Calculated properties

formula & symmetry & system & method & remark & result & measured \\
\hline
PtPd5Si3 & Cm & neutral Si-on-Pd antisite (site 2 of 3), 27-atom cell & GGA-PBEsol & - & mean outward NN displacement Δr around the defect 0.132 Å; largest host-atom relaxation distance 0.238 Å & - \\
CaGe2 & P-3m1 & (11-20) surface, 18.3 Å film & PET-OMAD-S (machine-learned potential) & - & surface formation energy 0.72 J m⁻² & - \\
orthorhombic CsNa$_{2}$BO$_{3}$ (100) & Pmmn & 11.7 Å film & PBE+D3(BJ) & - & valence band maximum below the vacuum level 3.97 eV & - \\
Y$_{2}$Se$_{3}$ & - & neutral selenium monovacancy (V$_{Se}$) (6-fold site) in a sheet, 35-atom cell & vdW-DF-C09 & - & valence band maximum below the vacuum level 5.39 eV & - \\
zinc-blende BP & F-43m & (110) surface, 8.0 Å film & HSE06 & - & EA 4.83 eV & - \\
rhombohedral K$_{4}$BePAs & R3m & neutral arsenic monovacancy (V$_{As}$), 28-atom cell, from the pure elements & MACE-MPA-0 (machine-learned potential) & - & energy of formation 3.21 eV & - \\
hexagonal close-packed La (10$\bar{1}$0) & - & 15.9 Å film & GGA-PBEsol & doubtful: the k-mesh, or the interpolation on it, may be too coarse & D(E) averaged from about 0.2 eV below to about 0.2 eV above E$_{F}$ 1.740 states/eV per atom & - \\
orthorhombic HfZrTi$_{4}$V$_{2}$Si$_{8}$ & Cmmm & - & PET-OMat-S (machine-learned potential) & - & heat of formation -0.43 eV atom⁻¹ & - \\
orthorhombic NaO4Cl & Cmcm & - & SevenNet-0 (machine-learned potential) & - & heat of formation -0.60 eV atom⁻¹ & formation enthalpy -382.8 kJ/mol (powder, 298.15 K, solution calorimetry) \\
trigonal K$_{10}$Au$_{2}$As$_{3}$P & P3m1 & - & GGA-PBEsol & - & E$_{mix}$ (ref. K$_{5}$AuAs$_{2}$ and K$_{5}$AuP$_{2}$, both P63/mmc) 0.014 meV per atom & - \\
Nowotny–Juza LiZnP & - & - & GGA-PBE & - & volume per atom 15.8 Å³/atom & volume 16.08 Å³/atom (diffraction) \\
YPO$_{4}$ & - & (100) slab, about 10 Å thick, with Se for the outermost O & PBE0@PBE & - & calculated direct gap E$_{g}$,dir 3.726 eV & - \\
CoPd & R-3m & (11-20) surface, 5.4 Å film & GGA-PBE & - & surface formation energy 1.68 J m⁻² & - \\
SrCoNiAs2 & I-4m2 & - & SevenNet-l3i5 (machine-learned potential) & - & heat of formation -0.64 eV atom⁻¹ & - \\
orthorhombic SnSiO$_{4}$ (110) & C222$_{1}$ & 15.4 Å film & GGA-PBEsol & - & surface formation energy 0.50 J m⁻² & - \\
monoclinic SnGe$_{9}$ & Cm & silicon substituting for germanium (Si$_{Ge}$) (site 5 of 9), 1 in 27 & LDA & - & D(E) averaged from about 0.4 eV below to about 0.4 eV above E$_{F}$ 0.051 states/eV per atom & - \\
rhombohedral Mg$_{6}$As$_{2}$PBr$_{3}$ & R32 & - & PET-OMAD-S (machine-learned potential) & - & heat of formation -0.78 eV atom⁻¹ & - \\
cubic Pt$_{3}$Cd (111) & Pm$\bar{3}$m & 11.5 Å film & vdW-DF-C09 & - & WF 5.07 eV & - \\
cubic SnGe (110) & F$\bar{4}$3m & 4.4 Å film, hydrogen-capped & rev-vdW-DF2 & - & calculated bandgap energy 1.32 eV & - \\
ScGaN2 & R-3m & - & HSE06 & - & calculated direct gap E$_{g}$,dir 4.306 eV & - \\
orthorhombic Na$_{2}$Li$_{2}$AgCl$_{3}$Br$_{2}$ & Imm2 & - & PET-MAD-S 1.6 (machine-learned potential) & - & highest phonon frequency at q = 0 for the cell used in the calculation 302.2 cm^-1 & - \\
Ta & - & (110) slab, about 9 Å thick, with Ti for the outermost Ta & MS2 & - & D(E) averaged from about 0.2 eV below to about 0.2 eV above E$_{F}$ 1.339 states/eV per atom; degree of spin polarisation around E$_{F}$ 12.26 %; maximum site-projected spin moment 0.838 Bohr magnetons & - \\
chalcopyrite CaGeN$_{2}$ & - & - & TPSS & doubtful: it includes the strain energy of another functional's geometry & heat of formation -0.70 eV atom⁻¹ & - \\
rock-salt NbC (001) & - & 9.0 Å film & LDA & - & WF 3.94 eV & NbC (Fm-3m): work function 3.8 eV \\
tetragonal CdZn$_{4}$Te$_{5}$ (100) & I$\bar{4}$m2 & 6.6 Å film & GGA-PBEsol & - & EA 3.68 eV & - \\
δ-Ni$_{2}$Al$_{3}$ (10$\bar{1}$0) & - & 10.5 Å film & GGA-PBE & - & average nearest-neighbor distance 2.408 Å; extent of the slab's atomic coordinates along the surface normal 9.140 Å; minimum interatomic distance 2.338 Å & - \\
Hf3S5Se & R3 & sheet, 3 layers & r²SCAN & - & CBM effective mass 0.45 m0 & - \\
triclinic HfSn$_{2}$GeO$_{8}$ & P$\bar{1}$ & - & SevenNet-l3i5 (machine-learned potential) & - & bulk elastic modulus 190 GPa & - \\
L10 NiPd & P4/mmm & - & GGA-PBE & - & D(E) averaged from about 0.2 eV below to about 0.2 eV above E$_{F}$ 1.577 states/eV per atom; average v$_{F}$ 2.916 10⁵ m/s; degree of spin polarisation around E$_{F}$ -74.18 %; maximum site-projected spin moment 0.776 Bohr magnetons & - \\
rutile-type SiO$_{2}$ (001) & - & 12.1 Å film & PBEsol+D3 & - & calculated bandgap energy 2.41 eV & bulk SiO2 (P42/mnm): optical gap 8.75 eV (single crystal, 290 K, optical absorption threshold) \\
monoclinic Pd$_{4}$SiGe$_{3}$ & Pm & - & WC & - & calculated bandgap energy 0.00 eV & - \\
rhombohedral KO$_{3}$Br (11$\bar{2}$0) & R3m & 5.9 Å film & WC & doubtful: it includes the strain energy of another functional's geometry & surface formation energy 0.14 J m⁻² & - \\